tin monocarbide (SnC) (space group P6₃mc); PET-MAD-S 1.6 (machine-learned potential); bulk modulus B_0: 135 GPa
In3GaTe2Se2, sheet, +2% uniaxial strain in its plane, at right angles to a shortest lattice vector; DFT (PBEsol); transverse in-plane strain ε_trans: -0.485 %
Fe₂PtNi (space group P2/m); PET-OMat-S (machine-learned potential); average volume per atom: 12.7 Å³/atom
CoCuAl (space group P3m1); EAM (force field) (remark: doubtful: it relaxed to a cell whose proportions differ from the given one's by over 8%); bulk modulus B_0: 83 GPa
HfSi₄CGe₄ (space group R3m); DFT (PBE); a: 3.742 Å; unit-cell edge length c: 48.96 Å; density: 4.978 g/cm³; average distance from each atom to its closest neighbor: 2.274 Å
HfZrTaS₆, nanosheet, under an in-plane biaxial strain of +0.75%; DFT (PBE); D(E) averaged from about 0.2 eV below to about 0.2 eV above E_F: 0.345 states/eV per atom; total energy per atom referenced to zero strain: 1.161 meV per atom; mean in-plane 2D stress (positive = tensile): 0.709 N/m
L1₂-ordered Pt₃Ag, +1.5% biaxial strain parallel to (110), zero out-of-plane strain; EAM (force field); total energy per atom referenced to zero strain: 11.12 meV per atom; mean in-plane normal stress in the tension-positive convention: 7.445 GPa
AlBN₂ (space group P-6m2), under 1.5 GPa; PET-MAD-S 1.6+D3(BJ) (machine-learned potential); average volume per atom: 12.0 Å³/atom
Hf₃VWC₅ (space group R3m); AM05; D(E) averaged from about 0.2 eV below to about 0.2 eV above E_F: 0.326 states/eV per atom
D019 Ti3Ga (space group P63/mmc); SevenNet-l3i5 (machine-learned potential); average volume per atom: 16.3 Å³/atom [experimental value: volume 16.54 Å³/atom (diffraction)]
stannite-type copper zinc tin selenide; DFT (PBE); average volume per atom: 24.0 Å³/atom [experimental value: volume 22.93 Å³/atom (diffraction)]
Mg₂SnSiO₆ (space group R3); r2SCAN meta-GGA; average volume per atom: 9.9 Å³/atom
InB5N4P2 (space group P3m1); r²SCAN+D3(BJ); D(E) averaged from about 0.4 eV below to about 0.4 eV above E_F: 0.239 states/eV per atom
MnFe₃N (space group P4/mmm); DFT (PBE); net spin moment: 1.65 μB/atom
Hf₂N₂O (space group I4/mmm); DFT (PBEsol); density: 7.830 g/cm³; average distance from each atom to its closest neighbor: 2.012 Å; a: 3.966 Å; unit-cell edge length c: 10.81 Å; ⟨d⟩ from the Hf site to its 4 NNs: 2.079 Å
Si₇C₆Ge (space group Imm2), +0.8% [001] uniaxial strain; DFT (PBE); a: 3.096 Å; b: 23.02 Å; unit-cell edge length c: 4.560 Å; density: 3.489 g/cm³; average distance from each atom to its closest neighbor: 1.935 Å; minimum distance from C to its nearest neighbors: 1.881 Å
Rb₂VW₃O₁₂ (space group Cm); r2SCAN meta-GGA; theoretical E_g sampled on the k-grid (possibly larger than the full-zone gap, set to 0 when less than 0.1 eV): 0.31 eV
CdHgTe₂ (space group P3m1), (0001)-plane biaxial strain: +0.5%; DFT-LDA; average volume per atom: 34.0 Å³/atom
Ge₉Si₂C₅ (space group Pm); r²SCAN+rVV10 (remark: doubtful: it relaxed to a cell whose proportions differ from the given one's by over 8%); average volume per atom: 16.5 Å³/atom
In4Te5O (space group Cm); SevenNet-l3i5+D3(BJ) (machine-learned potential); bulk modulus B_0: 18 GPa
AgAlO2 (space group P63/mmc); SCAN; theoretical energy band gap: 1.92 eV [experimental value: AgAlO2 (β, cristobalite type): band gap 2.83 eV]
PdPt3Ge2Si2 (space group Pm); SevenNet-0 (machine-learned potential); frequency of the lowest Γ-point optical mode (negative values denote imaginary frequencies): -30.27 cm-1
TaSiC₂ (space group P3m1), ordered, space group P3m1, 38% unlike pairs; PET-OMAD-S (machine-learned potential); average volume per atom: 12.2 Å³/atom
TiW (space group Pm-3m), uniaxially strained by +2.4% along [111], zero transverse strain; EAM (force field); frequency of the lowest Γ-point optical mode (negative values denote imaginary frequencies): 226.2 cm-1